{"formula": "chalcopyrite CuGaSe₂", "case": "substitutional vanadium on the Cu site, 1 in 10", "xc": "DFT-HSE06", "theoretical largest E_g near the Fermi energy [eV]": 0.444, "theoretical gap between the highest occupied and lowest unoccupied levels [eV]": 0.158, "net spin magnetisation per cell [μB]": 4, "maximum site-projected spin moment [μB]": 2.958, "experiment": "undoped CuGaSe2 (chalcopyrite, I-42d): band gap 1.7 eV (298 K)"}
{"formula": "hexagonal CuCNS", "sg": "P6₃mc", "case": "substitutional In on the Cu site (In_{Cu}), 1 in 18", "xc": "r2SCAN0", "theoretical largest E_g near the Fermi energy [eV]": 4.100, "theoretical gap between the highest occupied and lowest unoccupied levels [eV]": 4.100, "experiment": "undoped CuCNS (P63mc): band gap 3.6 eV"}
{"formula": "rhombohedral ScCr₂AlO₆", "sg": "R3", "xc": "PBE0", "theoretical largest E_g near the Fermi energy [eV]": 5.219, "theoretical gap between the highest occupied and lowest unoccupied levels [eV]": 5.219, "maximum site-projected spin moment [μB]": 2.626}
{"formula": "orthorhombic CdZn₃Se₄", "sg": "Pmm2", "case": "neutral vacant Se site (Va_{Se}) (next to 1 Cd and 3 Zn), 32-atom cell", "xc": "DD-RSH-CAM", "theoretical largest E_g near the Fermi energy [eV]": 2.544, "theoretical gap between the highest occupied and lowest unoccupied levels [eV]": 2.544, "experiment": "CdZn3Se4 (alloy, F-43m): band gap 2.46 eV (film, 15 K, photoluminescence)"}
{"formula": "titanite-type CaAlSiO₄F", "case": "substitutional Sb on the Si site (Sb_{Si}), 1 in 4", "xc": "TPSSh", "theoretical largest E_g near the Fermi energy [eV]": 2.713, "theoretical gap between the highest occupied and lowest unoccupied levels [eV]": 1.293, "net spin magnetisation per cell [μB]": 1, "maximum site-projected spin moment [μB]": 0.340}
{"formula": "monoclinic PbZrO₃", "sg": "P2₁/c", "case": "substitutional N on the O site (N_{O}) (next to 3 Zr), 1 in 24", "xc": "DFT-HSE06", "remark": "doubtful", "theoretical largest E_g near the Fermi energy [eV]": 2.202}
{"formula": "TlSnCl3", "sg": "P-1", "case": "Bi substituting for Sn, 1 in 6", "xc": "DD-PBE0", "remark": "doubtful", "theoretical largest E_g near the Fermi energy [eV]": 2.009}
{"formula": "wolframite-type GaTaO₄", "case": "substitutional Gd on the Ta site (Gd_{Ta}), 1 in 4", "xc": "HISS", "remark": "doubtful: the cell isn't fully relaxed", "theoretical largest E_g near the Fermi energy [eV]": 2.948, "theoretical gap between the highest occupied and lowest unoccupied levels [eV]": 2.663, "net spin magnetisation per cell [μB]": 5, "maximum site-projected spin moment [μB]": 6.893, "experiment": "undoped GaTaO4 (P2/c): band gap 4.61 eV (powder, diffuse reflectance)"}
{"formula": "SrCuF4", "sg": "I4/mcm", "case": "Cr substituting for Cu, 1 in 4", "xc": "DFT-HSE06", "remark": "doubtful", "theoretical largest E_g near the Fermi energy [eV]": 2.330}
{"formula": "cubic MgCd₃Se₄", "sg": "P4̄3m", "case": "substitutional Bi on the Se site (Bi_{Se}), 1 in 16", "xc": "DFT-r2SCAN", "theoretical largest E_g near the Fermi energy [eV]": 0.902, "theoretical gap between the highest occupied and lowest unoccupied levels [eV]": 0.000}
{"formula": "monoclinic GaAlBN₃", "sg": "Cc", "case": "neutral Al on the N site (Al_{N}) (site 1 of 3), 36-atom cell", "xc": "DFT-HSE06", "theoretical largest E_g near the Fermi energy [eV]": 1.714, "theoretical gap between the highest occupied and lowest unoccupied levels [eV]": 1.312}
{"formula": "CaH2CdO2Cl2", "sg": "P3m1", "case": "neutral Cd-on-Ca antisite, 32-atom cell", "xc": "DFT-HSE06", "theoretical largest E_g near the Fermi energy [eV]": 4.519, "theoretical gap between the highest occupied and lowest unoccupied levels [eV]": 4.519}
{"formula": "BaCaMnTe3", "sg": "Cmcm", "case": "neutral Ca-on-Ba antisite, 36-atom cell", "xc": "HSE03", "remark": "not the ground state", "theoretical largest E_g near the Fermi energy [eV]": 1.813, "theoretical gap between the highest occupied and lowest unoccupied levels [eV]": 1.813, "net spin magnetisation per cell [μB]": 30, "maximum site-projected spin moment [μB]": 4.572}
{"formula": "ilmenite-type MgSiO₃", "xc": "DFT-HSE06", "theoretical largest E_g near the Fermi energy [eV]": 8.137, "theoretical gap between the highest occupied and lowest unoccupied levels [eV]": 8.137, "experiment": "MgSiO3 (enstatite, Pbca): band gap 8.8 eV (300 K, normal-incidence specular reflectance)"}
{"formula": "Mo4Se3Te5", "sg": "Pm", "case": "Sb substituting for Se (site 1 of 3), 1 in 6", "xc": "rev-vdW-DF2", "theoretical largest E_g near the Fermi energy [eV]": 0.320, "theoretical gap between the highest occupied and lowest unoccupied levels [eV]": 0.000}
{"formula": "trigonal Mg₄CdZn₃O₈", "sg": "P3m1", "xc": "DFT-HSE06", "theoretical largest E_g near the Fermi energy [eV]": 2.345, "theoretical gap between the highest occupied and lowest unoccupied levels [eV]": 2.345}
{"formula": "La2ZnTiO6", "sg": "P21/c", "case": "Sc substituting for La, 1 in 8", "xc": "DFT-HSE06", "theoretical largest E_g near the Fermi energy [eV]": 4.723, "theoretical gap between the highest occupied and lowest unoccupied levels [eV]": 4.723, "experiment": "undoped La2ZnTiO6 (P21/c): band gap 3.9 eV (powder, diffuse reflectance)"}
{"formula": "double perovskite Cs2NaSbCl6", "sg": "Fm-3m", "case": "neutral Cs vacancy, 30-atom cell", "xc": "DFT-HSE06", "remark": "doubtful: a hybrid seldom loses a moment, so this one has probably kept a false state from its start", "theoretical largest E_g near the Fermi energy [eV]": 3.643, "theoretical gap between the highest occupied and lowest unoccupied levels [eV]": 0.000, "net spin magnetisation per cell [μB]": 0.000, "maximum site-projected spin moment [μB]": 0.000}
{"formula": "monoclinic HfGe₂Si₃N₈", "sg": "C2/m", "case": "substitutional Sn on the Si site (Sn_{Si}) (6-fold site), 1 in 6", "xc": "AM05", "theoretical largest E_g near the Fermi energy [eV]": 1.177, "theoretical gap between the highest occupied and lowest unoccupied levels [eV]": 1.177}
{"formula": "zinc blende BeSe", "sg": "F4̄3m", "case": "substitutional Rh on the Be site (Rh_{Be}), 1 in 27", "xc": "HISS", "remark": "doubtful", "theoretical largest E_g near the Fermi energy [eV]": 2.063, "experiment": "undoped BeSe (F-43m): band gap 4.2 eV"}
{"formula": "monoclinic Ba₃CaTe₄", "sg": "P2/c", "case": "neutral interstitial Ar (Arᵢ), 32-atom cell", "xc": "SOGGA11", "theoretical largest E_g near the Fermi energy [eV]": 1.653, "theoretical gap between the highest occupied and lowest unoccupied levels [eV]": 1.653}
{"formula": "monoclinic Rb₂In₂As₂O", "sg": "C2/m", "xc": "DFT-r2SCAN", "theoretical largest E_g near the Fermi energy [eV]": 1.247, "theoretical gap between the highest occupied and lowest unoccupied levels [eV]": 1.247}
{"formula": "Ag2AlBO4", "sg": "I-4", "case": "Pb substituting for Al, 1 in 4", "xc": "r2SCAN+rVV10", "theoretical largest E_g near the Fermi energy [eV]": 1.141, "theoretical gap between the highest occupied and lowest unoccupied levels [eV]": 0.000}
{"formula": "tetragonal AgIn₅Te₈", "sg": "P4̄2m", "xc": "DFT-HSE06", "theoretical largest E_g near the Fermi energy [eV]": 1.121, "theoretical gap between the highest occupied and lowest unoccupied levels [eV]": 1.121, "experiment": "band gap 1.11 eV (optical)"}
{"formula": "γ-Ba₄Ta₂O₉", "sg": "P6₃/m", "case": "substitutional P on the O site (P_{O}) (4-fold site), 1 in 18", "xc": "DFT-PBEsol", "theoretical largest E_g near the Fermi energy [eV]": 2.120, "theoretical gap between the highest occupied and lowest unoccupied levels [eV]": 0.273}
{"formula": "rhombohedral Y₂CS", "sg": "R3̄m", "case": "neutral interstitial Cu (Cuᵢ), 28-atom cell", "xc": "DFT-HSE06", "theoretical largest E_g near the Fermi energy [eV]": 0.419, "theoretical gap between the highest occupied and lowest unoccupied levels [eV]": 0.000}
{"formula": "rhombohedral NaRhSe₂", "sg": "R3̄m", "xc": "ωB97X", "theoretical largest E_g near the Fermi energy [eV]": 5.536, "theoretical gap between the highest occupied and lowest unoccupied levels [eV]": 5.536}
{"formula": "tetragonal GeSi₄", "sg": "I4₁/a", "case": "substitutional P on the Ge site (P_{Ge}), 1 in 8", "xc": "DFT-PBEsol", "theoretical largest E_g near the Fermi energy [eV]": 0.437, "theoretical gap between the highest occupied and lowest unoccupied levels [eV]": 0.000, "experiment": "Si0.8Ge0.2 (alloy, amorphous): optical gap 1.62 eV (film, hydrogenated (a-Si1-xGex:H), glow discharge)"}
{"formula": "tetragonal Cs₃KS₂", "sg": "P4̄m2", "case": "substitutional Rb on the Cs site (Rb_{Cs}) (site 2 of 3), 1 in 12", "xc": "DFT-HSE06", "theoretical largest E_g near the Fermi energy [eV]": 2.809, "theoretical gap between the highest occupied and lowest unoccupied levels [eV]": 2.809}
{"formula": "tetragonal Be₂Zn₂STe₃", "sg": "P4̄m2", "case": "substitutional Au on the Be site (Au_{Be}), 1 in 8", "xc": "DFT-HSE06", "theoretical largest E_g near the Fermi energy [eV]": 1.790, "theoretical gap between the highest occupied and lowest unoccupied levels [eV]": 0.000}
{"formula": "CoPSe", "sg": "P213", "case": "neutral Co-on-Se antisite, 48-atom cell", "xc": "DFT-HSE06", "remark": "doubtful", "theoretical largest E_g near the Fermi energy [eV]": 0.623, "theoretical gap between the highest occupied and lowest unoccupied levels [eV]": 0.000, "net spin magnetisation per cell [μB]": 1, "maximum site-projected spin moment [μB]": 2.091}
{"formula": "orthorhombic InGa₇P₂As₆", "sg": "Cmm2", "case": "neutral Ga self-interstitial (Gaᵢ), 32-atom cell", "xc": "DFT-HSE06", "theoretical largest E_g near the Fermi energy [eV]": 0.643, "theoretical gap between the highest occupied and lowest unoccupied levels [eV]": 0.000}